DFT results

Crystal	Symmetry	Case	Theory	V/N [Å^3/atom]	experiment
Ti3Cu	Pm-3n	-	vdW-DF-cx	15.1	Ti3Cu (P4/mmm): volume = 15.53 Å³/atom (diffraction)
NbTiN2	I41/amd, tetragonal	-	MS1	10.1	-
Cu3O	P-31m	-	CHGNet 0.3.0 (machine-learned potential)	11.3	-
α-CdSO4	Pmn21, orthorhombic	-	DFT-r2SCAN	12.2	volume = 12.12 Å³/atom (diffraction)
Al4As2PSb	I-4, tetragonal	-	HISS+SOC	23.5	-
PdLaP	F-43m, cubic	-	DFT-PBEsol	22.2	-
delafossite AgAlO2	R-3m	+1.6% biaxial strain in the (0001) plane	DFT-PBEsol	11.3	unstrained AgAlO2 (P63/mmc): volume = 11.09 Å³/atom (diffraction)
TiNBr	R-3m, rhombohedral	-	HSE06+D3(BJ)	15.4	TiNBr (Pmmn): volume = 18.26 Å³/atom (diffraction)
AuPtAg10	Fmmm, orthorhombic	-	optB88-vdW	17.7	-
GaKGeSe3S	P1, triclinic	-	DFT-PBEsol	28.3	-
MnYSi	P4/nmm, tetragonal	-	r2SCAN+D3(BJ)	18.2	-
Sn2S2SeTe	P3m1, trigonal	-	optB88-vdW	27.0	-
NbIr	Cmmm	-	DFT-r2SCAN	15.9	NbIr (P4/mmm): volume = 15.67 Å³/atom (diffraction)
TiVN2	C2/m	-	DFT-r2SCAN	9.0	-
W4ZrSc	F-43m, cubic	-	PET-OMAD-S (machine-learned potential)	18.1	-
IrNbTa2	P4/mmm, tetragonal	-	DFT-PBEsol	16.5	-
ZrPS	P4/nmm, tetragonal	-	DFT-PBEsol	16.4	-
D022 Al3Nb	-	-0.8% (110) biaxial strain	MACE-MPA-0 (machine-learned potential)	15.3	-
NbTa2VC4	Cmmm, orthorhombic	-	DFT-HSE06	10.5	-
PbGeS2	Amm2, orthorhombic	-	rVV10	24.0	-
Ti2ZrN	C2/m, monoclinic	-	DFT-HSE06	15.0	-
InRu2Y3	P4/mmm, tetragonal	-	PET-OMat-S (machine-learned potential)	22.2	-
Ag4CaBaS4	C2/m, monoclinic	-	optB88-vdW	22.6	-
NiScF6	R-3, rhombohedral	external pressure of 6 GPa	DFT-r2SCAN	11.2	-
MgZnHg4Se4Te2	Cm	at 4 GPa	HISS	27.3	-
BeMn3Te4	Cm	-	DFT-PBEsol	26.9	-
TiGeO4	I-4m2, tetragonal	-	mBEEF	11.0	-
GaInBP3	P63mc, hexagonal	-	DFT-PBEsol	18.7	-
CuMn	P4/mmm, tetragonal	-	HISS	14.5	-
AuNaRb3ICl2	Pm, monoclinic	-	DFT-HSE06	38.4	-
B2 MnNi	-	-	DFT-r2SCAN	12.5	volume = 13.23 Å³/atom (diffraction)
Ba2SiAl	R3m, rhombohedral	-	DFT-PBEsol	35.9	-